HSE06 run on Ca₂HgP₂ (I4/mmm, #139) finished: V/N = 27.5 Å3/atom
PBEsol run on LiSTl (P3m1, #156) finished: lowest zone-centre optic mode frequency (negative when imaginary) = 109.4 cm⁻¹, ⟨ε∞⟩ = 7.568, n∞ (orientational average) = 2.751
HSE06 run on Pb₃SSeTe₂Zn (Pm, #6), +1.2% strain applied along the [001] axis finished: unit cell dimension a = 7.536 Å, length of lattice vector b = 4.365 Å, unit-cell parameter c = 7.842 Å, calculated density = 6.920 g/cm3, average nearest-neighbour interatomic distance = 2.708 Å, d_min(S–first shell) = 2.775 Å
r2SCAN+D3(BJ) run on Cl₄SSe₃Y₄ (Fmm2, #42), +0.75% shear deformation between [100] and [001] finished: average nearest-neighbour interatomic distance = 2.705 Å, d_min(Y–first shell) = 2.654 Å, longest center-to-vertex distance in the Y coordination polyhedron = 2.865 Å
r2SCAN+D3(BJ) run on Se₄Sn₂Te₂Zr (P3m1, #156), under biaxial strain of +0.75% in the (0001) plane (remark: without LO-TO splitting) finished: highest optical phonon frequency at Γ = 244 cm⁻¹
HSE06 run on CuFePd₂ (P4/mmm, #123), -0.75% strain applied along the [001] axis (remark: doubtful: the cells may be in different spin or electronic states, so their differences needn't come from the stated change; without LO-TO splitting) finished: highest optical phonon frequency at Γ = 235 cm⁻¹
LDA run on AsI₂PTe₂ (Pm, #6) finished: V/N = 29.5 Å3/atom
r2SCAN+rVV10 run on HfMoS3Te (P3m1), +1.6% biaxial strain in the (0001) plane, other dimensions held finished: electronic density of states near the Fermi level (within about 0.2 eV) = 0.319 states/eV per atom, energy difference ΔE with respect to the unstrained lattice = 7.356 meV per atom, mean in-plane stress (negative in compression) = 3.276 GPa
PBEsol run on TaIrNi (Imm2) finished: V/N = 14.1 Å3/atom
PBEsol run on Ba₂CaTe₃ (P3̄m1, #164) finished: lowest zone-centre optic mode frequency (negative when imaginary) = 57.23 cm⁻¹, ⟨ε∞⟩ = 6.637, n∞ (orientational average) = 2.576
LDA run on HScSe (P6̄m2, #187) finished: effective mass of electrons = 0.15 m_0
MACE-MPA-0 (machine-learned potential) run on CsCuNa₄O₂Se (P4/mmm, #123) finished: enthalpy of formation = -1.09 eV atom⁻¹
PBEsol run on dicopper sulfide (Cu₂S) (Cmcm, #63) finished: calculated density = 5.661 g/cm3, average nearest-neighbour interatomic distance = 2.190 Å, unit cell dimension a = 3.878 Å, length of lattice vector b = 6.892 Å, avg. 1NN shell distance (Cu site) = 2.225 Å [experimental value: Cu2S (chalcocite, monoclinic, P21/c): density = 5.6 g/cm³]
OFR2 run on TiVZr₂ (F4̄3m, #216) (remark: doubtful) finished: electronic density of states near the Fermi level (within about 0.2 eV) = 1.225 states/eV per atom, average Fermi velocity = 2.666 10⁵ m/s, spin polarization near the Fermi level = -17.74 %, largest local magnetic moment (spin contribution) = 2.072 Bohr magnetons
PBEsol run on Cu₄ScY (C2/m, #12) finished: calculated density = 6.785 g/cm3, average nearest-neighbour interatomic distance = 2.648 Å, unit cell dimension a = 8.915 Å, length of lattice vector b = 3.386 Å, unit-cell parameter c = 6.708 Å, angle between the a and c axes of the conventional cell = 110.3 deg
r2SCAN run on As₂Ga₂InP (I4̄m2, #119) finished: hole effective mass (harmonic mean over directions) = 0.130 m_0
SOGGA11-X run on EuFMnSb (Pmmn, #59), pressure: 4.5 GPa finished: net magnetization = 0.00 μB per atom
RPA@r2SCAN run on Ga4N2PAs (P3m1) finished: enthalpy of formation = -0.23 eV atom⁻¹
r2SCAN run on ClSbSr₂ (R3̄m, #166) finished: enthalpy of formation = -1.80 eV atom⁻¹
PBEsol run on ScTi₃ (Cmcm, #63) finished: electronic density of states near the Fermi level (within about 0.2 eV) = 0.875 states/eV per atom, GH = 52.50 GPa, Young's modulus (Voigt–Reuss–Hill average) = 133.7 GPa, Poisson's ratio (Voigt–Reuss–Hill average) = 0.273, speed of sound (longitudinal, polycrystalline) = 6.238 km s⁻¹, S-wave velocity of the polycrystalline material = 3.484 km s⁻¹
r2SCAN+D3(BJ) run on BeTe₄Zn₃ (I4̄2m, #121) (remark: doubtful: it includes the strain energy of another functional's geometry) finished: enthalpy of formation = -0.50 eV atom⁻¹
PBEsol run on AlGaIn₃N₈Sc₃ (P2/m, #10) (remark: doubtful) finished: hole effective mass (harmonic mean over directions) = 0.543 m_0
PBEsol run on NiPtTi₂ (P4mm, #99) finished: V/N = 14.4 Å3/atom
SevenNet-l3i5 (machine-learned potential) run on K2MgGeO4 (I-4) finished: V/N = 16.2 Å3/atom
PET-OMat-S (machine-learned potential) run on C₄MoW₃ (Cm, #8) finished: bulk modulus = 189 GPa
rVV10 run on yellow mercury diiodide (Cmc2₁, #36), pressure: 1 GPa finished: V/N = 36.9 Å3/atom [experimental value: HgI2 (Cmc21) at ambient pressure: volume = 40.75 Å³/atom (diffraction)]
PBEsol run on Al₃GaO₆ (Pc, #7) finished: ⟨ε∞⟩ = 3.736, n∞ (orientational average) = 1.933
MACE-MPA-0 (machine-learned potential) run on CdAu5Ag2 (Immm) finished: bulk modulus = 106 GPa
PBEsol run on Co₂W (Fd3̄m, #227) finished: lowest zone-centre optic mode frequency (negative when imaginary) = -78.59 cm⁻¹
HSE06 run on Cu3Au-type Cu₃Pt, +1% strain applied along the [110] axis finished: electronic density of states near the Fermi level (within about 0.2 eV) = 0.283 states/eV per atom, average Fermi velocity = 8.391 10⁵ m/s, energy difference ΔE with respect to the unstrained lattice = 0.632 meV per atom, σ_uniaxial (tensile > 0) = 1.380 GPa
PBEsol run on Cd4SSeTe2 (I-42m) finished: elastic stiffness coefficient c33 = 58.71 GPa, elastic stiffness coefficient c44 = 20.14 GPa, Poisson's ratio (Voigt–Reuss–Hill average) = 0.360, speed of sound (longitudinal, polycrystalline) = 3.467 km s⁻¹, S-wave velocity of the polycrystalline material = 1.621 km s⁻¹, ΘD (elastic) = 174.8 K
HISS+SOC run on SnGe7Si4 (P1) finished: calculated bandgap energy = 1.03 eV